When Mg2Al3B10 in P6/mmm is calculated with DFT-r2SCAN, the bulk modulus K is 183 GPa.

We ran DFT-r2SCAN on CsTmP4O12·6H2O in C2/c and found that its bulk modulus K is 31 GPa.

We ran DFT-r2SCAN on TiMnCu4Ga2 in P4/mmm and found that its bulk modulus K is 139 GPa.

When Nb2CAs (P63/mmc) is measured, the bulk modulus is 224 GPa (295 K, synchrotron X-ray diffraction in a diamond anvil cell to 41 GPa). When Nb2CAs MAX phase in P63/mmc is calculated with DFT-r2SCAN, the bulk modulus K is 216 GPa.

When Y2Rh2Cu in Immm is calculated with DFT-r2SCAN, the bulk modulus K is 117 GPa.

We ran DFT-r2SCAN on Fe2MnSn in I4mm and found that its bulk modulus K is 112 GPa.

When MnPd5Al2 in I4/mmm is calculated with DFT-r2SCAN, the bulk modulus K is 160 GPa.

When La2Rh3PdGa4 in P-4m2 is calculated with DFT-r2SCAN, the bulk modulus K is 122 GPa.

When Co7Ir in Fm-3m is calculated with DFT-r2SCAN, the bulk modulus K is 211 GPa.

When MgSnBi2 in I-42d is calculated with r2SCAN+rVV10, the bulk modulus K is 36 GPa.

When La4AgAl3 in P4/mmm is calculated with DFT-r2SCAN, the bulk modulus K is 50 GPa.

When DyAl in Pm-3m is calculated with DFT-r2SCAN, the bulk modulus K is 68 GPa.

When PdSeO3 in C2/m is calculated with r2SCAN+rVV10, the bulk modulus K is 37 GPa.

We ran DFT-r2SCAN on Ta3V4Sn in P4/mmm and found that its bulk modulus K is 170 GPa.

When C4H18N2O9P2Zn in P-1 is calculated with r2SCAN+rVV10, the bulk modulus K is 28 GPa.

We ran DFT-r2SCAN on ZrTeO5 in C2/c and found that its bulk modulus K is 204 GPa.

We ran DFT-r2SCAN on Pt2NiAl in Cmmm and found that its bulk modulus K is 221 GPa.

We ran DFT-r2SCAN on Mg3Pt2AuGa3 in P-62m and found that its bulk modulus K is 96 GPa.

When Sr2PrCu2GaO7 in Ima2 is calculated with DFT-r2SCAN, the bulk modulus K is 126 GPa.

We ran DFT-r2SCAN on Sr2SF2 in P-3m1 and found that its bulk modulus K is 62 GPa.

We ran r2SCAN+U on BiCrF6 in R-3 and found that its bulk modulus K is 20 GPa.

We ran DFT-r2SCAN on Na2Al(OH)4Cl in P4/nmm and found that its bulk modulus K is 35 GPa.

We ran DFT-r2SCAN on CuTa4Te4Se4 in F-43m and found that its bulk modulus K is 67 GPa.

Experiment gives Ba4Ru3O10 (Cmce) a bulk modulus of 113.3 GPa (X-ray diffraction to 5.4 GPa). When Ba4Ru3O10 in I4/mmm is calculated with DFT-r2SCAN, the bulk modulus K is 145 GPa.

We ran DFT-r2SCAN on YNi3Zn2 in Cmmm and found that its bulk modulus K is 134 GPa.

When BaCaAu4In2 in R-3m is calculated with DFT-r2SCAN, the bulk modulus K is 51 GPa.

When Cu2HgSnSe4 in Pmn21 is calculated with r2SCAN+rVV10, the bulk modulus K is 63 GPa.

We ran DFT-r2SCAN on EuNi2Ge2 in I4/mmm and found that its bulk modulus K is 95 GPa.

When Sc2MnSi in Amm2 is calculated with DFT-r2SCAN, the bulk modulus K is 76 GPa.

When Ca6MoO8 in I4/mmm is calculated with r2SCAN+U, the bulk modulus K is 111 GPa.

When NbCoB in P-62m is calculated with DFT-r2SCAN, the bulk modulus K is 264 GPa.

When Cu2RhO2(SeO4) in C2/c is calculated with DFT-r2SCAN, the bulk modulus K is 141 GPa.